DFT results

At the DFT (LDA) level, α-SnO (P4/nmm) shows a V/N of 16.9 Å³ per atom. Experimentally, it has a volume of 18.13 Å³/atom (296 K, diffraction).
At the DFT-PBEsol level, ZrMoN<sub>2</sub> (R-3m) shows a V/N of 10.8 Å³ per atom.
At the DFT-PBEsol level, PtAuIn4 (R-3m) (+2.25% biaxial strain in the (0001) plane, other dimensions held) shows a near-Fermi-level density of states (DOS, window half-width ≈ 0.2 eV) of 0.376 states/eV per atom, a strain-induced change in total energy of 12.45 meV atom⁻¹ and an average in-plane stress (tensile positive) of 3.822 GPa.
According to HSE06@PBE, Cs4MgAs2Cl12 (R-3m) (+1% biaxial strain in the (10-10) plane) has a theoretical VBM–CBM gap of 4.16 eV.